Simulation summary

| crystal | symmetry | system | functional | remark | result | measured |
|---|---|---|---|---|---|---|
| BaCd2P2 | P-3m1 | on the lattice of BaCd2As2 | DFT (PBE) | - | Voigt–Reuss–Hill shear modulus 26.36 GPa; Young's modulus (Voigt–Reuss–Hill average) 62.99 GPa; elastic constant C11 71.56 GPa; elastic constant C12 13.00 GPa; elastic constant C13 17.54 GPa | - |
| BaN2Ni2O8 | R-3, rhombohedral | - | PW91 | doubtful: it includes the strain energy of another functional's geometry | formation energy -0.7 eV/atom | - |
| magnesium sulfide | P6_3mc, hexagonal | - | HSE06@PBE | - | calculated minimum direct band gap 4.500 eV | - |
| InPt3 | Pm-3m, cubic | using the Pt3Ag cell parameters | DFT (PBE) | - | mean Fermi speed 4.190 10⁵ m/s | - |
| ordered Si0.5Sn0.5 | P3m1, trigonal | - | DFT (PBEsol) | - | cell volume per atom 27 Å³ per atom | - |
| CaO6Ru2Sr | Imm2, orthorhombic | uniaxial [100] strain of +1.5%, laterally clamped | DFT (PBEsol) | - | net magnetic moment μ 0.4 Bohr magnetons per atom | - |
| α-quartz SiO2 | P3221 | - | DFT (PBEsol) | - | relative energy E_rel (reference: C2221 structure) -0.60 meV per atom | - |
| tellurium | Pm-3m, cubic | biaxial ε_∥ = -1.2%, (001) plane | PET-OMAD-S (machine-learned potential) | - | cell volume per atom 31 Å³ per atom | unstrained Te (P3221): volume = 33.77 Å³/atom (diffraction) |
| AgAlCoPt | F-43m, cubic | using the RuPtAgAl cell parameters | DFT (PBEsol) | without LO-TO splitting | highest Γ-point phonon frequency 227 cm⁻¹ | - |
| Hg2Te3Zn | Imm2, orthorhombic | (010) in-plane biaxial strain of +1.5%, no out-of-plane cell relaxation | Stillinger-Weber (force field) | - | energy relative to the unstrained structure 4.563 meV per atom; average in-plane stress (tensile positive) 1.498 GPa | - |
| Ag9BiInSn | P3m1, trigonal | - | PET-OMAD-S (machine-learned potential) | - | formation energy 0.0 eV/atom | - |
| ordered Cd0.25Zn0.75O | Pm, monoclinic | uniaxial strain ε = +1% along [010] | DFT (PBEsol) | - | cell volume per atom 13 Å³ per atom | - |
| KBi2 | Fd-3m | +3.6% biaxial strain in the (001) plane | PBE+D3(BJ) | doubtful: the k-mesh, or the interpolation on it, may be too coarse | energy relative to the unstrained structure 5.251 meV per atom; average in-plane stress (tensile positive) 1.061 GPa | - |
| HfN5Ti2Zr2 | R-3m, rhombohedral | biaxial ε_∥ = -0.8%, (0001) plane | DFT (PBEsol) | - | unit cell dimension a 3.103 Å; length of lattice vector c 38.26 Å; density ρ 8.223 g/cm3; nearest-neighbor distance averaged over all atoms 2.180 Å; minimum first-shell coordination distance d_min of Hf 2.209 Å; longest center-to-vertex distance in the Hf coordination polyhedron 2.209 Å | - |
| Be3Cd3SSe5 | P3m1, trigonal | - | MACE-MPA-0+D3(BJ) (machine-learned potential) | - | formation energy -0.6 eV/atom | - |
| C3Sn5 | P-43m, cubic | - | BLYP | without LO-TO splitting | highest Γ-point phonon frequency 426 cm⁻¹ | - |